Simulation summary

cubic lanthanum sesquioxide was studied in PBEsol, where its calculated VBM–CBM gap equals 3.44 eV. When La2O3 (C-form, Ia-3) is measured, the optical gap is 5.6 eV (film, onset of strong absorption, UV absorption edge). cubic cesium metaniobate was studied in PBE, where its calculated VBM–CBM gap equals 1.37 eV. A sheet of SnW2S3Se3 was studied in HSE06, where its calculated VBM–CBM gap equals 0.00 eV. osmium diantimonide (space group Pnnm, #58) (uniaxial strain ε = +2% along [100]) was studied in GLLB-SC, where its calculated VBM–CBM gap equals 0.37 eV. Experimentally, unstrained OsSb2 (Pnnm) has an optical gap of 0.21 eV (at 298 K, by diffuse reflectance). Within PBE, rhombohedral Ba$_2$BiO$_6$Ta (uniaxial strain ε = -2% along [1-100]) (remark: doubtful: the cells may differ in a second way, such as a distortion that only some of them made, so their differences needn't come from the stated change) is found to have a calculated VBM–CBM gap of 2.49 eV. In the lab, Ba2BiO6Ta (R-3) shows a band gap of 3.2 eV (film, 40 nm, optical absorption). Zn2SeTe (space group P3m1) (+3% shear strain between [1-100] and [0001]) was studied in GLLB-SC, where its calculated VBM–CBM gap equals 1.10 eV. Measurements on unstrained ZnSe0.5Te0.5 (alloy, F-43m) find a band gap of 2.12 eV. HfPtS$_2$Se$_2$ (space group P3m1, #156) was studied in PBE+D3(BJ), where its calculated VBM–CBM gap equals 0.21 eV. Within LDA (VWN), PdNiSi (space group P3m1) (+1.5% uniaxial strain along [1-100], other dimensions held) is found to have a calculated VBM–CBM gap of 0.00 eV. Fe$_4$Mn (space group I4/mmm, #139) (+2% biaxial strain parallel to (001), zero out-of-plane strain) was studied in PBE (remark: doubtful), where its calculated VBM–CBM gap equals 0.00 eV. Within rev-vdW-DF2, AlGaN2 (space group C2/m) is found to have a calculated VBM–CBM gap of 1.53 eV. Within PBEsol, Ge$_6$S$_5$Se (space group P-3m1, #164) is found to have a calculated VBM–CBM gap of 0.00 eV. ordered NiGe$_{0.25}$Si$_{0.75}$ (space group R3, #146) ((0001) biaxial strain, ε = -2.4%) was studied in r²SCAN, where its calculated VBM–CBM gap equals 0.00 eV. Within GLLB-SC, ordered GeS$_{0.5}$Se$_{0.5}$ (space group Pmn2$_1$, #31) is found to have a calculated VBM–CBM gap of 1.42 eV. In the lab, GeS0.5Se0.5 (alloy, Pnma) shows a band gap of 1.28 eV (optical absorption). Within PBEsol, FeO$_6$Sr$_2$Te (space group I4/m, #87) is found to have a calculated VBM–CBM gap of 0.00 eV. Within GFN1-xTB (tight binding), ordered Si$_{0.5}$Ge$_{0.5}$ (space group P3m1, #156) (pressure: 4 GPa) is found to have a calculated VBM–CBM gap of 0.16 eV. Measurements on Si0.5Ge0.5 (alloy, amorphous) find an optical gap of 1.43 eV (film, hydrogenated a-Si,Ge:H, about 50 at.% Ge, magnetron sputtered, Tauc plot). Within PBEsol, CoNiB (space group Ima2) (+1.6% biaxial strain in the (001) plane) is found to have a calculated VBM–CBM gap of 0.00 eV. Ag3BiO3 (space group R3c) was studied in HSE06@PBE, where its calculated VBM–CBM gap equals 2.73 eV. Sn2Cu (space group Fm-3m) was studied in MS2, where its calculated VBM–CBM gap equals 0.00 eV. Within HSE06@PBE, ordered Ge$_{0.5}$Si$_{0.5}$O$_2$ (space group Cmmm, #65) (uniaxial strain ε = -1% along [100]) is found to have a calculated VBM–CBM gap of 5.11 eV. Within HSE06@PBE, ilmenite-type lithium metaniobate is found to have a calculated VBM–CBM gap of 5.88 eV. In experiments on LiNbO3 (R3c), the optical gap is 3.7 eV (single crystal). Within HSEsol, TiSiC2 (space group P63mc) is found to have a calculated VBM–CBM gap of 1.66 eV. high quartz (silicon(IV) oxide) ((0001) biaxial strain, ε = +2%) was studied in optB88-vdW, where its calculated VBM–CBM gap equals 5.45 eV. Measurements on unstrained SiO2 (phase not stated) find a band gap of 9.0 eV (300 K). Eu$_3$GaO (space group Pm-3m, #221) (uniaxial strain ε = +3% along [111]) was studied in r²SCAN+rVV10, where its calculated VBM–CBM gap equals 0.00 eV. Within PBE, Mn$_3$NSn (space group P-4m2, #115) is found to have a calculated VBM–CBM gap of 0.00 eV.